Rb$_{2}$Pt$_{3}$Te$_{4}$ (Fmmm)
functional: r2SCAN+rVV10
rigidity modulus: 9.2 GPa
Young's modulus (Y): 24.4 GPa

Tl$_{3}$LuNb$_{2}$O$_{8}$ (P$\bar{3}$m1)
functional: r2SCAN+rVV10
rigidity modulus: 24 GPa
Young's modulus (Y): 63 GPa

Mg$_{3}$Ni$_{7}$B$_{2}$ (R$\bar{3}$m)
functional: DFT (r2SCAN)
rigidity modulus: 71 GPa
Young's modulus (Y): 183 GPa

BaTl$_{2}$ (P6$_{3}$/mmc)
functional: DFT (r2SCAN)
rigidity modulus: 20 GPa
Young's modulus (Y): 50 GPa

Ho$_{2}$CoPa$_{4}$O$_{14}$ (C2)
functional: r2SCAN+U
rigidity modulus: 71 GPa
Young's modulus (Y): 190 GPa

brucite magnesium dihydroxide
functional: DFT (r2SCAN)
rigidity modulus: 42 GPa
Young's modulus (Y): 99 GPa
expt.: shear modulus = 33.4 GPa (Brillouin elastic constants)

La$_{3}$Zn$_{11}$ (Immm)
functional: DFT-PBE
rigidity modulus: 29.2 GPa
Young's modulus (Y): 76 GPa

hP12-tungsten diboride
functional: DFT (r2SCAN)
rigidity modulus: 239.4 GPa
Young's modulus (Y): 581 GPa